Experiment gives NbO(PO4) (P4/n) a volume of 11.97 Å³/atom (diffraction).
Task: estimate the r2SCAN result for NbO(PO₄) [Pna2₁].
Answer: cell volume per atom 16 Å³/atom

Q: What does r2SCAN give for Re6RuC [P-6m2]?
A: The cell volume per atom is 13 Å³/atom.